When Au$_7$Ga [Fm$\bar{3}$m, cubic] is calculated with PET-OMat-S (machine-learned potential) (remark: without LO-TO splitting), the highest zone-center phonon frequency is 139 cm⁻¹.
We ran DFT-r2SCAN on ordered Cs$_{0.5}$K$_{0.5}$InPb [P4mm, tetragonal] (+1.12% shear strain between [100] and [001]) and found that its mean distance to the nearest neighbour is 3.311 Å, its shortest distance from In to its first shell of neighbours is 3.098 Å and its longest distance from In to its first shell of neighbours is 3.136 Å.
When GaTe (gallium monotelluride) [Fmm2, orthorhombic] is calculated with PET-MAD-S 1.6 (machine-learned potential) (remark: doubtful: it includes the strain energy of another functional's geometry), the formation energy is -0.45 eV per atom. When GaTe (C2/m) is measured, the formation enthalpy is -78 kJ/mol (298 K, calorimetry).
We ran DFT-r2SCAN on SbGa3N2As2 [P3m1] and found that its density of states within about 0.2 eV of the Fermi level is 0.224 states/eV per atom.
We ran DFT-r2SCAN on ordered Sc$_{0.8}$Ga$_{0.2}$N [Immm, orthorhombic] and found that its lowest optical phonon at the zone centre (negative if imaginary) is 43.15 cm⁻¹.
We ran DFT-PBEsol on InAl$_2$As$_3$ [I$\bar{4}$m2, tetragonal] (remark: without LO-TO splitting) and found that its highest zone-center phonon frequency is 367 cm⁻¹.
When Cu$_3$In$_2$AlO$_6$ [C2/m, monoclinic] is calculated with DFT-HSE06, the mean electron effective mass is 0.51 electron masses.
We ran DFT-r2SCAN on LaInO$_3$ (lanthanum indium oxide) [P6$_3$/mmc, hexagonal] and found that its volume is 15.7 Å³ per atom. Experiment gives LaInO3 (Pnma) a volume of 13.97 Å³/atom (295 K, diffraction).
When orthorhombic copper metagermanate [Pmma, orthorhombic] is calculated with DFT-r2SCAN (remark: not the ground state; doubtful: it includes the strain energy of another functional's geometry), the formation energy is -1.36 eV per atom.
When SrMgZn$_2$F$_8$ [Cmmm, orthorhombic] (+2.4% biaxial strain in the (001) plane) is calculated with TASK, the theoretical band gap is 7.51 eV.
We ran PBEsol+D3(BJ) on Na$_4$BaSb$_2$ [R$\bar{3}$m, rhombohedral] (on the lattice of Na4BaAs2) and found that its theoretical smallest direct gap is 1.259 eV.
When SrPtGa$_2$Si [I4mm, tetragonal] is calculated with DFT-HSE06, the density of states within about 0.2 eV of the Fermi level is 0.337 states/eV per atom.
When Mg2Ga [P-62m] is calculated with PET-MAD-S 1.6 (machine-learned potential), the volume is 19.7 Å³ per atom. As measured, Mg2Ga (P-62c) has a volume of 20.15 Å³/atom (diffraction).
We ran DFT-HSE06 on HfTaNbIr [F$\bar{4}$3m, cubic] and found that its density of states within about 0.2 eV of the Fermi level is 0.792 states/eV per atom and its mean Fermi velocity is 3.584 10⁵ m/s.
We ran DFT-r2SCAN on ordered Sr$_{0.5}$Ca$_{0.5}$RuSi$_{0.25}$Ge$_{0.75}$ [I4mm, tetragonal] (+2.4% biaxial strain in the (001) plane) and found that its strain normal to the (001) plane is -2.743 %.
When AlSb (aluminium antimonide) [P6$_3$/mmc, hexagonal] (+2% biaxial strain in the (0001) plane) is calculated with HSEsol (remark: without LO-TO splitting), the highest zone-center phonon frequency is 323 cm⁻¹. In the lab, unstrained AlSb (F-43m) shows a highest zone-centre phonon of 319 cm⁻¹ (infrared reststrahlen reflectivity).
When Ni$_2$In [Fd$\bar{3}$m, cubic] is calculated with DFT-HSE06, the volume is 13.6 Å³ per atom. As measured, Ni2In (P63/mmc) has a volume of 12.97 Å³/atom (diffraction).
We ran r2SCAN+SOC on ordered Al$_{0.5}$Ga$_{0.5}$ [P$\bar{6}$m2, hexagonal] and found that its density of states within about 0.2 eV of the Fermi level is 0.388 states/eV per atom.
We ran DFT-PBEsol on ordered CdS$_{0.75}$Se$_{0.25}$ [Pmm2, orthorhombic] and found that its lowest optical phonon at the zone centre (negative if imaginary) is 40.62 cm⁻¹.
When LaWN2 [P4/mmm] is calculated with HSEsol+SOC, the density of states within about 0.2 eV of the Fermi level is 0.283 states/eV per atom and the mean Fermi velocity is 7.596 10⁵ m/s.
When GeSi$_5$ [Imm2, orthorhombic] (-0.75% uniaxial strain along [010]) is calculated with optB88-vdW, the theoretical band gap is 0.57 eV.
When TiRh3 [Pm-3m] (+3% uniaxial strain along [111], other dimensions held) is calculated with PET-MAD-S 1.6 (machine-learned potential), the energy relative to the unstrained cell is 15.88 meV/atom and the uniaxial stress, positive in tension is 11.66 GPa.
We ran DFT-r2SCAN on BaTiMnSb$_2$O [Pmmm, orthorhombic] (remark: without LO-TO splitting) and found that its highest zone-center phonon frequency is 371 cm⁻¹.
When WZrTa2Ge2 [I4mm] is calculated with DFT-r2SCAN (remark: without LO-TO splitting), the highest zone-center phonon frequency is 280 cm⁻¹.